1. VTaO5 in P21/m: optB88-vdW (remark: doubtful: the cell's symmetry or starting geometry may have kept it from a lower structure) CBM effective mass 1.59 m_e
2. zirconium disulfide in P21/c, under biaxial strain of +0.8% in the (010) plane: PBE0@PBE calculated smallest direct gap 2.634 eV
3. Zr3SiO8 in P2/m, at 10 GPa: PBE0@PBE calculated smallest direct gap 5.525 eV
4. MgCd in P-6m2, keeping the CdZn lattice: DFT-PBE elastic stiffness c13 51.58 GPa, elastic stiffness c33 74.49 GPa, elastic stiffness c44 19.32 GPa, polycrystalline Poisson's ratio ν (Hill average) 0.336, polycrystalline longitudinal sound velocity 4.383 km s⁻¹, polycrystalline transverse sound velocity 2.179 km s⁻¹
5. Cd7Se2Te5 in R3m: PET-OMat-S (machine-learned potential) V/N 34.5 Å³/atom
6. defect chalcopyrite CdGa2Se4 in I-4, +3% biaxial strain in the (001) plane: DFT-PBEsol CBM effective mass 0.13 m_e [observed: unstrained CdGa2Se4 (I-4): electron mass 0.14 m_e (single crystal, 13 K, analysis of measured exciton spectra)]
7. cubic perovskite NbSrO3, +1% axial strain in the [001] direction: DFT-PBEsol calculated bandgap energy 0.00 eV
8. Ga7InSb8 in P3m1: DFT (LDA) mass density 5.739 g/cc, mean nearest-neighbor separation 2.638 Å, cell parameter a 4.305 Å, lattice constant c 28.43 Å, Sb-site bond length averaged over the 4 nearest neighbours 2.647 Å
9. SnSi7C8 in P3m1, [0001], [1-100] shear strain component = +1.5%: DFT-PBE total energy per atom referenced to zero strain 1.064 meV/atom, tangential stress 2.032 GPa
10. CoNi3GeSi3 in Pm, +2% biaxial strain in the (001) plane: DFT-PBEsol total energy per atom referenced to zero strain 8.697 meV/atom, average in-plane normal stress (+ tensile, − compressive) 5.649 GPa
11. InLi7O4 in Pmmm: DFT-PBE ΔHf -1.44 eV per atom
12. VMoN2 in P4/mmm, keeping the NbVN2 lattice: DFT-PBE total magnetic moment per atom 0.16 μ_B/atom
13. Ta3CN2 in Amm2, +0.8% axial strain in the [100] direction: DFT-PBEsol maximum distance from Ta to its first-shell neighbors 2.180 Å, average Poisson strain -0.161 %
14. In2AsSb in P-4m2: DFT-PBE cell parameter a 4.537 Å, lattice constant c 6.413 Å, mass density 5.362 g/cc, mean nearest-neighbor separation 2.749 Å, distance from arsenic to the closest atom in its first coordination shell 2.719 Å, maximum distance from As to its first-shell neighbors 2.719 Å
15. Ba3Al2Si2 in Immm, -1% biaxial strain in the (001) plane: PET-OMAD-S (machine-learned potential) total energy per atom referenced to zero strain 1.493 meV/atom, average in-plane normal stress (+ tensile, − compressive) -0.737 GPa
16. Zn6CN2Te in Pmn21, under biaxial strain of +3.6% in the (100) plane: DFT-PBE V/N 20.5 Å³/atom
17. W2TaN3 in P-6m2, under biaxial strain of -1% in the (0001) plane: DFT-PBE cell parameter a 2.870 Å, lattice constant c 8.726 Å, mass density 15.76 g/cc, mean nearest-neighbor separation 2.201 Å, distance from tantalum to the closest atom in its first coordination shell 2.219 Å, maximum distance from Ta to its first-shell neighbors 2.219 Å
18. NdAuCd in P63/mmc: DFT-PBEsol electronic density of states near the Fermi level (within about 0.2 eV) 2.502 states/eV per atom, degree of spin polarisation around EF 71.07 %, largest atomic spin magnetic moment 3.166 μB
19. FeZnS3O8 in C2: PBE+U ΔHf -1.60 eV per atom
20. MoWCo2O8 in P2, -1.2% axial strain in the [100] direction: PBEsol+U total magnetic moment per atom 0.50 μ_B/atom
21. barium iron tantalate in P4/mmm, [001], [110] shear strain component = +1.5%: LAK total magnetic moment per atom 0.49 μ_B/atom
22. V3WO8 in Pmmm: LAK total magnetic moment per atom 0.35 μ_B/atom
23. Cd3ZnSe4 in Cm, +1% biaxial strain in the (010) plane: GLLB-SC CBM effective mass 0.10 m_e
24. AgCu2Sn in R3m: DFT-PBEsol electronic density of states near the Fermi level (within about 0.2 eV) 0.221 states/eV per atom